Calculations on MgBa2S3 in Immm with DD-r2SCANH yield a theoretical E_gap of 3.59 eV.

Calculations on GaAsSiO in P4/nmm (in the CrAsSiO lattice) with DFT (r2SCAN) yield a frequency of the lowest Γ-point optical mode (negative values denote imaginary frequencies) of -43.14 cm⁻¹.

Calculations on Ti2WNbSi4 in Pmm2 with DFT (PBEsol) yield an E_form of -0.41 eV per atom.

With WC, we obtain for LiCsO2Cl in Cm an average DOS within approximately ±0.2 eV of the Fermi level of 0.874 states/eV per atom.

Experimentally, unstrained ZrBa2O4 (I4/mmm) has a volume of 17.16 Å³/atom (diffraction). Calculations on Ruddlesden-Popper ZrBa2O4 in I4/mmm (-1% uniaxial strain parallel to [100]) with vdW-DF yield a cell volume per atom of 17.8 A^3/atom.

With DFT (r2SCAN), we obtain for ordered Ga0.5Al0.5BP2 in Amm2 (biaxial ε∥ = -3%, (001) plane) a cell volume per atom of 15.1 A^3/atom.

With DFT (PBEsol), we obtain for Ca2InCuP2 in P-6m2 (on the lattice of Ca2AuCuP2) an average DOS within approximately ±0.2 eV of the Fermi level of 0.453 states/eV per atom.

Calculations on In2ZnCo6Sc3 in C2/m with HISS+SOC yield a theoretical E_gap of 0.00 eV.

Calculations on Pt2Ti2Ca in I4/mmm (in the CaZr2Pt2 lattice) with DFT (r2SCAN) (remark: without LO-TO splitting) yield a highest phonon wavenumber at q = 0 (without LO–TO splitting) of 233 cm⁻¹.

Calculations on HgPtF6 in R-3 with LDA+U yield a direction-averaged hole mass mh (harmonic mean) of 2.709 m_e.

With r2SCAN+D3(BJ)-ATM, we obtain for LaSeBr in P4/nmm a cell volume per atom of 27.4 A^3/atom.

Calculations on ZrHf3CN3 in Pm-3m with rMS-RPBEl yield an average DOS within approximately ±0.2 eV of the Fermi level of 0.271 states/eV per atom.